Crystal, Space group, Case, Method, Remark, Conduction band minimum below the vacuum level [eV], experimental value
Mn2CoO6, -, "neutral oxygen monovacancy (next to 1 Co and 2 Mn) in a sheet, 27-atom supercell", DFT (r2SCAN), not the ground state; doubtful, 7.17, -
CsSnS3, P-1, "(110) surface, 10.8 Å film", DFT-PBEsol, -, 3.42, -
BeGeN2, -, "(110) thin film, slab thickness of about 7 Å, indexed in the ordered cell, Be atoms nearest the surface replaced with Cd", DFT-PBEsol, -, 3.80, -
ZrSnS2Se2, Pmn21, "sheet, 1 layer", DFT-PBEsol, -, 6.04, -
CsGaBr4, Pnma, "(100) surface, 6.1 Å film", hybrid DFT (HSE06), -, 2.60, -
Al2BP3, Imm2, "(100) surface, 9.0 Å film", r2SCAN+D3(BJ), -, 4.58, -
CdHgZnS3(100) surface, P21, t_film = 6.0 Å, r2SCAN+D3(BJ), -, 3.72, -
HfSnPtSe6, -, "antimony-on-tin substitution in a sheet, substituted fraction x = 1/4", DFT (r2SCAN), -, 5.43, -
NaSbS2, -, "(001) thin film, t ≈ 11 Å, outermost Na atoms replaced with Tl", hybrid DFT (HSE06), -, 3.67, -
Rb2HOBr(100) surface, P21/m, t_film = 13.1 Å, DFT (LDA), -, 1.57, -
RhPCl2, P3m1, "two-dimensional structure, 2 ML", HISS, doubtful, 5.34, -
CoSb2O3Br2, -, "lead-on-antimony substitution in a sheet, dopant: Pb, 12.5%", hybrid DFT (HSE06), not the ground state; doubtful, 5.16, -
MoTe2, P-6m2, "two-dimensional structure, layer count 1", hybrid DFT (HSE06), -, 3.69, "MoTe2 (P63/mmc): electron affinity = 4.14 eV (film, 5.6 nm, UPS valence edge combined with the Tauc gap)"
BaAgBiTe3(010) surface, P21/m, t_film = 9.0 Å, r2SCAN+rVV10, -, 3.54, -
In2Ga2BAs5(11-20) surface, R3m, t_film = 8.0 Å, DFT-PBEsol, -, 4.15, -
RbCuO2(100) surface, Cmcm, t_film = 7.3 Å, vdW-DF3-opt2, -, 3.39, -
AgSbS2(001) surface, P2/c, t_film = 5.4 Å, DFT-PBEsol, -, 4.16, -
RuSbAs(010) surface, P21/c, t_film = 16.1 Å, TM, -, 4.78, -
ordered GeSe0.5Te0.5, Pmc21, "two-dimensional structure, layer count 1", DFT (LDA), -, 3.71, -
KAuBr3(100) surface, C2/m, t_film = 5.4 Å, DFT (r2SCAN), -, 4.86, -
Sb2STe2, -, "neutral sulfur monovacancy (3-fold site) in a sheet, 40-atom supercell", HISS+SOC, "doubtful: the cells may differ in a second way, such as a distortion that only some of them made, so their differences needn't come from the stated change", 4.30, -
GeO, -, "Al substituting for Ge in a sheet, 12.5% Al", hybrid DFT (HSE06), doubtful, 2.98, -
SrAuP(100) surface, I41md, t_film = 4.3 Å, r2SCAN+D3(BJ), -, 1.62, -
VTe2H, R3m, "two-dimensional structure, 3 ML", DFT (LDA), -, 4.44, -